| Formula | Space group | System | Method | Result | measured |
|---|---|---|---|---|---|
| Ga2MgSiO6 | Cmcm, No. 63 | - | DFT-r2SCAN | V/N 10.0 Å³/atom | - |
| Sc2SrO2 | I4/mmm, No. 139 | - | DFT-r2SCAN | D_calc 3.24 g/cc; energy relative to competing phases 110 meV atom⁻¹; E_coh per atom 5.57 eV per atom; N(E_F) 0.42 per eV per atom | - |
| CrZrSi2 | Pbam, No. 55 | - | the learned potential PET-OMATPES, at its own relaxed structure and not DFT's | equilibrium volume predicted by a machine-learned interatomic potential 14.70 Å³/atom; E_f (MLIP energies, MLIP-relaxed geometries) -0.604 eV per atom; formation energy with respect to competing phases, with relaxations and energies from the same ML interatomic potential 52 meV atom⁻¹ | - |
| SnIrZr2 | Fm-3m, No. 225 | - | DFT-r2SCAN | V/N 20.0 Å³/atom | - |
| Mo2Al2O7 | P-1, No. 2 | - | DFT-r2SCAN | modulus of rigidity (G) 126 GPa; Young's modulus 318 GPa | - |
| SnCu3BiS4 | P1, No. 1 | - | r²SCAN+rVV10 | V/N 20.8 Å³/atom | - |
| SrC2-II | - | - | r²SCAN+rVV10 | V/N 19.0 Å³/atom | volume 19.25 Å³/atom (diffraction) |
| Hf2Mn3Al | R-3m | (20-25) surface | DFT-r2SCAN | specific surface energy 2.19 J/m^2 | - |